Calculated properties

Si13As9 (P2/m) by r²SCAN -> average volume per atom 25 A^3/atom
YB (R-3m) by r2SCAN+rVV10 -> average volume per atom 17 A^3/atom
ZnTe (Cmcm) by r2SCAN+rVV10 -> average volume per atom 24 A^3/atom; vs expt.: ZnTe (F-43m): volume = 28.22 Å³/atom (diffraction)
MoNa4O5 (P21/c) by r²SCAN -> average volume per atom 12 A^3/atom; vs expt.: MoNa4O5 (P-1): volume = 12.72 Å³/atom (diffraction)